## Ga₂NP [P3m1]
rSCAN results
DOS within ~0.2 eV of EF: 0.064 states/eV per atom

## LaYTi₂O₆ [P4/mmm]
PBEsol results
DOS within ~0.2 eV of EF: 0.391 states/eV per atom

## InCoAu2Sn2 [Immm]
r2SCAN results
remark: doubtful: it relaxed to a cell whose proportions differ from the given one's by over 8%
DOS within ~0.2 eV of EF: 0.443 states/eV per atom
spin polarisation near the Fermi level: -14.37 %
largest local magnetic moment (spin contribution): 1.633 μB

## WN [I4/mmm]
PBE results
DOS within ~0.2 eV of EF: 0.405 states/eV per atom
mean Fermi speed: 3.735 10⁵ m/s

## MnCo₃ [R3̄m]
PBEsol results
DOS within ~0.2 eV of EF: 1.268 states/eV per atom
mean Fermi speed: 2.637 10⁵ m/s
spin polarisation near the Fermi level: -39.65 %
largest local magnetic moment (spin contribution): 2.609 μB
experiment: Co0.75Mn0.25 (alloy, Fm-3m): ordered moment = 0.6 μB (for Co, average moment)

## Nd₂O₂Te [P3̄m1]
PBEsol results
DOS within ~0.2 eV of EF: 2.661 states/eV per atom
spin polarisation near the Fermi level: 98.63 %
largest local magnetic moment (spin contribution): 2.874 μB

## PdNi [Pm-3m]
r2SCAN results
DOS within ~0.2 eV of EF: 0.954 states/eV per atom
mean Fermi speed: 4.230 10⁵ m/s
spin polarisation near the Fermi level: -78.44 %
largest local magnetic moment (spin contribution): 0.990 μB

## TaW₅ [P2/m]
PW91 results
DOS within ~0.2 eV of EF: 0.373 states/eV per atom

## BiNbTe₄ [P6̄m2]
PBE results
DOS within ~0.2 eV of EF: 0.863 states/eV per atom

## NiO [F4̄3m], on the lattice of ZnO
r2SCAN results
DOS within ~0.2 eV of EF: 0.805 states/eV per atom
mean Fermi speed: 1.904 10⁵ m/s
spin polarisation near the Fermi level: -99.86 %
largest local magnetic moment (spin contribution): 1.640 μB
experiment: unstrained NiO (phase not stated): ordered moment = 1.9 μB (for Ni, antiferromagnetic ordered phase)

## AuBiTeSe [R3m]
r2SCAN results
DOS within ~0.2 eV of EF: 0.259 states/eV per atom
mean Fermi speed: 6.972 10⁵ m/s

## MoAg [R3̄m]
PW91 results
DOS within ~0.2 eV of EF: 0.783 states/eV per atom
mean Fermi speed: 5.840 10⁵ m/s

## La₂ScMo [Pmm2]
LDA results
DOS within ~0.2 eV of EF: 1.405 states/eV per atom

## hcp Ni
PBE results
DOS within ~0.2 eV of EF: 2.091 states/eV per atom
spin polarisation near the Fermi level: -83.41 %
G_Hill: 77.64 GPa
Young's modulus E in the Hill approximation: 205.6 GPa
C11: 323.3 GPa
C12: 141.6 GPa
experiment: Ni (Fm-3m): shear modulus = 80 GPa, Young's modulus = 200 GPa (annealed)

## 1T-TaSe₂, at 2 GPa
r2SCAN results
DOS within ~0.2 eV of EF: 0.439 states/eV per atom
mean Fermi speed: 6.176 10⁵ m/s

## ordered Ge₀.₅Sn₀.₅Ta₂C₂ [Imm2]
PBE results
DOS within ~0.2 eV of EF: 0.609 states/eV per atom

## PdNi₃Si₄ [Pm], +2.4% uniaxial strain along [001]
WC results
DOS within ~0.2 eV of EF: 0.288 states/eV per atom

## CrZn₂Te₃ [Imm2]
PBEsol results
DOS within ~0.2 eV of EF: 0.411 states/eV per atom
spin polarisation near the Fermi level: 100 %
largest local magnetic moment (spin contribution): 4.180 μB

## CoFe [P6̄m2]
revPBE results
DOS within ~0.2 eV of EF: 1.703 states/eV per atom
mean Fermi speed: 2.585 10⁵ m/s

## ZrTiGe2Si2 [F222], +0.75% biaxial strain in the (001) plane
PBEsol results
DOS within ~0.2 eV of EF: 0.360 states/eV per atom
strain energy: 1.629 meV/atom
average in-plane stress (tensile positive): 2.142 GPa

## Hf₄CN₃ [Cmmm], -0.5% biaxial strain in the (001) plane
rev-vdW-DF2 results
DOS within ~0.2 eV of EF: 0.266 states/eV per atom

## D022 TaAl₃
PBE results
DOS within ~0.2 eV of EF: 0.155 states/eV per atom
mean Fermi speed: 3.495 10⁵ m/s

## CoZnTe2 [R3m], +3% uniaxial strain along [1-100]
PBEsol results
DOS within ~0.2 eV of EF: 0.687 states/eV per atom
mean Fermi speed: 3.421 10⁵ m/s
spin polarisation near the Fermi level: -12.69 %
largest local magnetic moment (spin contribution): 1.319 μB
strain energy: 3.459 meV/atom
axial stress under uniaxial loading (tensile positive): 1.570 GPa

## BaSc₂ZrS₄ [C2/m], +1.5% biaxial strain in the (001) plane
WC results
DOS within ~0.2 eV of EF: 0.439 states/eV per atom

## ordered Zr₀.₅Ti₀.₅Si₂ [F222], -1.2% uniaxial strain along [100]
PBEsol results
DOS within ~0.2 eV of EF: 0.358 states/eV per atom

## Pb₂Si₂CGe₃ [Pm]
PBEsol results
DOS within ~0.2 eV of EF: 0.141 states/eV per atom

## W2CoAl5 [P4/mmm]
revPBE results
DOS within ~0.2 eV of EF: 0.404 states/eV per atom
spin polarisation near the Fermi level: -59.38 %
largest local magnetic moment (spin contribution): 1.318 μB

## LaPt₅ [P6/mmm], +1.8% shear strain between [1-100] and [11-20]
PBE+SOC results
remark: doubtful
DOS within ~0.2 eV of EF: 0.716 states/eV per atom

## WC-type VC, -2% biaxial strain in the (0001) plane
PBE results
DOS within ~0.2 eV of EF: 0.835 states/eV per atom
mean Fermi speed: 2.708 10⁵ m/s
spin polarisation near the Fermi level: -14.90 %
largest local magnetic moment (spin contribution): 0.404 μB

## In3Al2N2Sb3 [Imm2]
TPSS results
DOS within ~0.2 eV of EF: 0.161 states/eV per atom

## Hf₃CN₂ [P3̄m1], -2% uniaxial strain along [0001]
LDA results
DOS within ~0.2 eV of EF: 0.261 states/eV per atom
strain energy: 5.849 meV/atom
axial stress under uniaxial loading (tensile positive): -8.305 GPa

## CrSSe [P3m1], -4.5% biaxial strain in the (0001) plane, other dimensions held
rev-vdW-DF2 results
DOS within ~0.2 eV of EF: 0.671 states/eV per atom
mean Fermi speed: 2.954 10⁵ m/s
spin polarisation near the Fermi level: 66.59 %
largest local magnetic moment (spin contribution): 2.200 μB
strain energy: 42.30 meV/atom
average in-plane stress (tensile positive): -8.507 GPa